| crystal | symmetry | case | functional | remark | result | expt. |
|---|---|---|---|---|---|---|
| GeSi4C | P3m1 | (11-20) surface, 5.5 Å film | DFT (PBEsol) | - | average nearest-neighbor distance ⟨dNN⟩ 2.109 Å; separation of the film's two opposite outermost atomic planes 4.577 Å; shortest interatomic distance 1.551 Å | - |
| TaPbSe₂ | P-6m2 | (11-20)-oriented surface, 5.1-Å-thick slab | AM05 | doubtful | DOS near EF (about ±0.2 eV) 0.566 states/eV per atom | - |
| TiNbC | P3m1 | (11-20)-oriented surface, 4.6-Å-thick slab | DFT (PBEsol) | - | DOS near EF (about ±0.2 eV) 0.697 states/eV per atom | - |
| Ni2GeSi | Pmn21 | (100) surface, 8.5 Å film | MACE-MPA-0 (machine-learned potential) | - | surface energy σ 1.6 J/m² | - |
| WGe₂ | I4/mmm | (110)-oriented surface, 9.4-Å-thick slab | DFT (PBE) | doubtful: it includes the strain energy of another functional's geometry | surface energy σ 1.6 J/m² | - |
| InSb-I | - | - | DFT (PBE) | - | ΔHf -0.1 eV/atom | formation enthalpy = -30.5 kJ/mol |
| InGaSSe | R3m | two-dimensional (2D) nanosheet, layer count 2 | PBE+D4 | - | computed band gap Eg 1.1 eV | - |
| Mg₃H₂Cl₄ | I4/mmm | - | DFT (PBE) | - | hole effective mass (harmonic mean over directions) 0.916 m_0 | - |
| zinc-blende HgSe | F-43m | - | revPBE | - | V/N 32 Å³/atom | volume = 28.07 Å³/atom (diffraction) |
| Fe₃Co₃NiPd₂ | P31m | (10-10)-oriented surface, 11.5-Å-thick slab | EAM (force field) | - | surface energy σ 1.9 J/m² | - |
| BaTl₂ | P6₃/mmc | (11-20)-oriented surface, 5.2-Å-thick slab | DFT (PBEsol) | - | computed band gap Eg 0.0 eV | - |
| thortveitite-type Y₂Si₂O₇ | - | (110)-oriented surface, 10.8-Å-thick slab | DFT (PBE) | - | computed band gap Eg 4.2 eV | - |